DFT results

* wurtzite boron nitride, +1.5% uniaxial strain along [0001]: PBEsol+D3(BJ) (remark: without LO-TO splitting) highest zone-center phonon 1114 cm⁻¹; vs experiment: unstrained BN (hexagonal, AA' stacking, P63/mmc): highest zone-centre phonon = 1367 cm⁻¹ (infrared spectroscopy)
* Co₂Ni₃Cu₂ in Cm: PET-OMat-S (machine-learned potential) (remark: without LO-TO splitting) highest zone-center phonon 272 cm⁻¹
* In₂GaAlS₆ in P6̄m2: MACE-MPA-0+D3(BJ) (machine-learned potential) (remark: without LO-TO splitting) highest zone-center phonon 433 cm⁻¹
* La₂GaAlS₆ in P4/mmm: MACE-MPA-0 (machine-learned potential) (remark: without LO-TO splitting) highest zone-center phonon 389 cm⁻¹
* GaSc₂In₂N₅ in R3m: PET-OMAD-S+D3(BJ) (machine-learned potential) (remark: without LO-TO splitting) highest zone-center phonon 638 cm⁻¹
* AgAlSSe in R3m: revPBE+D3(BJ) (remark: without LO-TO splitting) highest zone-center phonon 546 cm⁻¹
* Hg2ZnS3 in P3m1, on the lattice of Cd2ZnS3: GGA-PBE (remark: without LO-TO splitting) highest zone-center phonon 312 cm⁻¹
* Tc₂Al in I4/mmm: PET-OMAD-S (machine-learned potential) (remark: without LO-TO splitting) highest zone-center phonon 353 cm⁻¹
* NbVN2 in P3m1: PET-OMAD-S (machine-learned potential) (remark: without LO-TO splitting) highest zone-center phonon 652 cm⁻¹
* Ga₂AlNAs₂ in I4̄m2: PET-OMAD-S (machine-learned potential) (remark: without LO-TO splitting) highest zone-center phonon 451 cm⁻¹
* Al₂AsP in P4̄m2: PET-OMat-S+D3(BJ) (machine-learned potential) (remark: without LO-TO splitting) highest zone-center phonon 422 cm⁻¹
* MnFe₂Co₈Ni in Cmm2: SevenNet-l3i5 (machine-learned potential) (remark: without LO-TO splitting) highest zone-center phonon 277 cm⁻¹
* SnP (tin monophosphide) in I4mm: GGA-PBE (remark: without LO-TO splitting) highest zone-center phonon 230 cm⁻¹
* NaLiFe₂As₂ in P4mm: MACE-MPA-0 (machine-learned potential) (remark: without LO-TO splitting) highest zone-center phonon 249 cm⁻¹
* MnFeCo₆ in P4/mmm: PET-OMat-S (machine-learned potential) (remark: without LO-TO splitting) highest zone-center phonon 278 cm⁻¹
* CoAgCu2 in R3m: SevenNet-l3i5 (machine-learned potential) (remark: without LO-TO splitting) highest zone-center phonon 285 cm⁻¹
* CaLaRu2O6 in Fm-3m: SevenNet-l3i5 (machine-learned potential) (remark: without LO-TO splitting) highest zone-center phonon 666 cm⁻¹
* CaAl2Si2 in P-3m1, +1% biaxial strain in the (0001) plane: SevenNet-0 (machine-learned potential) (remark: without LO-TO splitting) highest zone-center phonon 338 cm⁻¹
* PbSi₂N₄ in Cc: GGA-PBE (remark: without LO-TO splitting) highest zone-center phonon 975 cm⁻¹
* NbWRu₂O₈ in P2/m: PET-OMat-S (machine-learned potential) (remark: doubtful: it relaxed to a cell whose proportions differ from the given one's by over 8%; without LO-TO splitting) highest zone-center phonon 726 cm⁻¹
* rock salt scandium monoselenide in Fm3̄m, +2.4% uniaxial strain along [111]: MACE-MPA-0 (machine-learned potential) (remark: without LO-TO splitting) highest zone-center phonon 191 cm⁻¹
* BaBrI in F4̄3m, at 2 GPa: MACE-MPA-0+D3(BJ) (machine-learned potential) (remark: without LO-TO splitting) highest zone-center phonon 103 cm⁻¹
* cubic BZO in Pm3̄m, +4.5% biaxial strain in the (001) plane: MACE-MPA-0 (machine-learned potential) (remark: without LO-TO splitting) highest zone-center phonon 505 cm⁻¹; vs experiment: unstrained BaZrO3 (cubic perovskite, Pm-3m): highest zone-centre phonon = 520 cm⁻¹ (ceramic, IR spectroscopy)
* hexagonal close-packed palladium, +2% biaxial strain in the (10-10) plane: GGA-PBEsol (remark: without LO-TO splitting) highest zone-center phonon 206 cm⁻¹
* InBiPBr, two-dimensional structure, +1% biaxial strain in its plane: MS2 (remark: without LO-TO splitting) highest zone-center phonon 246 cm⁻¹
* Nb2S5 in Pmmn: r²SCAN (remark: without LO-TO splitting) highest zone-center phonon 564 cm⁻¹
* TaNbC2 in P4/mmm: GGA-PBE (remark: without LO-TO splitting) highest zone-center phonon 600 cm⁻¹
* ScInN₂ in P3m1, -3% biaxial strain in the (0001) plane: GGA-PBEsol (remark: without LO-TO splitting) highest zone-center phonon 590 cm⁻¹
* Ga₆N₅P in Cm: PET-MAD-S 1.6 (machine-learned potential) (remark: without LO-TO splitting) highest zone-center phonon 677 cm⁻¹
* α-lanthanum dicarbide: WC (remark: without LO-TO splitting) highest zone-center phonon 1638 cm⁻¹
* TaPbSe₂ in P6̄m2, -1% uniaxial strain along [11-20]: r²SCAN (remark: without LO-TO splitting) highest zone-center phonon 278 cm⁻¹
* ZrCo₆Ge₄Si₂ in P6̄m2: PET-OMat-S (machine-learned potential) (remark: without LO-TO splitting) highest zone-center phonon 407 cm⁻¹